Calculated properties

crystal & space group & theory & volume [Å³/atom] & observed \\
\hline
CsGd(NH$_{2}$)$_{4}$ & Cc & r2SCAN & 12.7 & - \\
MnScInTe$_{3}$ & Pnma & r²SCAN+rVV10 & 30.0 & - \\
Pt$_{4}$CuZn$_{8}$ & Pmm2 & r2SCAN & 14.4 & - \\
SrBiO(BO$_{3}$) & P2$_{1}$/c & r2SCAN & 14.4 & - \\
NdTiGe & P4/nmm & r2SCAN & 22.7 & volume 22.06 Å³/atom (diffraction) \\
La$_{2}$Au$_{4}$SnBi & P-3m1 & r2SCAN & 24.8 & - \\
Rb$_{3}$LiZn$_{2}$F$_{9}$ & P-3m1 & r2SCAN & 13.6 & - \\
orthorhombic TiNa₂GeS₅ & No. 36 & r2SCAN & 21.4 & - \\
SrPdCuSb$_{2}$ & P4/nmm & r2SCAN & 23.0 & - \\
Y$_{2}$Ga$_{2}$Sn & Cmmm & r2SCAN & 23.2 & - \\
K4CdBr6 & R-3c & r²SCAN+rVV10 & 32.3 & - \\
Ba$_{2}$SrSbO$_{6}$ & R-3 & r2SCAN & 16.4 & - \\
Th3Si2 & P4/mbm & r2SCAN & 25.7 & volume 25.50 Å³/atom (diffraction) \\
Sr$_{6}$Pt$_{2}$Au & P-31m & r2SCAN & 38.9 & - \\
LaPd2Sn3 & Pbcm & r2SCAN & 22.9 & - \\
Mg2Ag5Ga4 & Immm & r2SCAN & 18.7 & - \\